| formula | symmetry | case | experiment | theory | remark | result |
|---|---|---|---|---|---|---|
| CdF$_{6}$NiRb | Imma | - | - | PBE+U | - | largest spin moment on one atom 1.050 μB |
| FeLi$_{3}$O$_{12}$V$_{4}$ | C2 | - | - | r²SCAN | - | largest spin moment on one atom 4.060 μB |
| Cr$_{2}$O$_{3}$ | R$\bar{3}$c | - | ordered moment = 2.48 μB (for Cr, by spherical neutron polarimetry) | vdW-DF-cx | - | largest spin moment on one atom 2.562 μB |
| K$_{4}$NiO$_{6}$V$_{2}$ | C2/m | - | - | PBE+U | - | largest spin moment on one atom 1.730 μB |
| F$_{10}$Hg$_{2}$MnV | P2$_{1}$/c | - | - | PBE+U | - | largest spin moment on one atom 3.860 μB |
| Mg3FeSi2O8 | Pmc21 | +2% biaxial strain in the (001) plane | - | r²SCAN | - | largest spin moment on one atom 3.661 μB; mean in-plane stress, positive in tension 5.634 GPa |
| Eu$_{2}$GeZn$_{3}$ | Pmc2$_{1}$ | - | - | PBE+U | - | largest spin moment on one atom 6.740 μB |
| Co$_{12}$Eu$_{2}$Ni$_{5}$ | R$\bar{3}$m | - | - | PBE+U | - | largest spin moment on one atom 6.710 μB |
| ilmenite-type MnO$_{3}$Sn | - | - | - | GGA-PBE | - | largest spin moment on one atom 4.020 μB |
| Ba$_{3}$CaMn$_{4}$O$_{12}$ | P$\bar{3}$m1 | - | - | HSE | not the ground state | largest spin moment on one atom 3.018 μB |
| FePd$_{4}$Pt$_{3}$ | I4/mmm | on the lattice of Ni4FePt3 | - | GGA-PBEsol | - | largest spin moment on one atom 3.132 μB |
| LiO$_{3}$V | C2/c | - | - | PBE+U | - | largest spin moment on one atom 0.000 μB |
| CaMn$_{3}$Si$_{7}$ | R$\bar{3}$c | - | - | GGA-PBE | - | largest spin moment on one atom 1.990 μB |
| CrPtSi | Pnma | - | - | GGA-PBE | - | largest spin moment on one atom 2.960 μB |
| YFe7Co3 | R-3c | - | - | GGA-PBE | - | largest spin moment on one atom 2.640 μB |
| As$_{3}$Co$_{6}$MgP | P$\bar{6}$m2 | - | - | GGA-PBE | - | largest spin moment on one atom 0.000 μB |
| CaCo3Mn4O12 | Im-3 | - | - | r²SCAN | - | largest spin moment on one atom 3.470 μB |
| Fe$_{7}$Ga$_{16}$Hf$_{6}$ | I4/mmm | - | - | GGA-PBE | - | largest spin moment on one atom 1.650 μB |
| BaMoP2O8 | C2/m | +1.6% biaxial strain in the (001) plane | BaMoP2O8 (C2/m): ordered moment = 1.42 μB (for Mo, with a calculated covalent form factor, at 1.5 K, by neutron diffraction, on a powder) | r2SCAN+rVV10 | doubtful: differences from other cells or methods may come from unequal k-meshes, smearings or other settings | largest spin moment on one atom 1.770 μB |
| Mo2F5 | C2/c | - | - | r²SCAN | not the ground state | largest spin moment on one atom 2.120 μB |
| Mn2CrFe3O8 | R-3m | - | - | r²SCAN | - | largest spin moment on one atom 4.320 μB |
| TlMnBO3 | P63/mmc | - | - | r²SCAN | - | largest spin moment on one atom 4.570 μB |
| CuMnO$_{2}$ | P$\bar{1}$ | - | ordered moment = 3.03 μB (triclinic low-temperature crednerite (C-1 setting), for Mn, 4 K, neutron powder diffraction) | GGA-PBEsol | - | largest spin moment on one atom 3.474 μB |
| F$_{6}$FeK$_{2}$Tl | Fm$\bar{3}$m | - | - | PBE+U | - | largest spin moment on one atom 4.400 μB |
| BaMn$_{2}$O$_{6}$Sr | P$\bar{6}$m2 | -1.2% uniaxial strain along [1-100] | - | LDA+U | not the ground state | largest spin moment on one atom 2.997 μB |
| In2CrMnO6 | P21/c | - | - | PBE+U | - | largest spin moment on one atom 3.880 μB |
| CeCs$_{3}$F$_{6}$ | Fm$\bar{3}$m | - | - | r²SCAN | - | largest spin moment on one atom 0.929 μB |
| Gd$_{2}$Ru$_{3}$Si$_{5}$ | Ibam | - | - | PBE+U | - | largest spin moment on one atom 6.900 μB |
| Cl$_{6}$MnNb | P$\bar{3}$1m | on the lattice of MnNbBr6 | - | GGA-PBE | - | largest spin moment on one atom 4.582 μB |
| YMn4Co3O12 | Im-3 | - | - | r²SCAN | - | largest spin moment on one atom 3.400 μB |
| F$_{7}$KNiTi | Cmcm | - | - | PBE+U | - | largest spin moment on one atom 1.850 μB |
| Mn$_{2}$O$_{4}$Zn | Imma | - | - | GGA-PBE | - | largest spin moment on one atom 4.072 μB |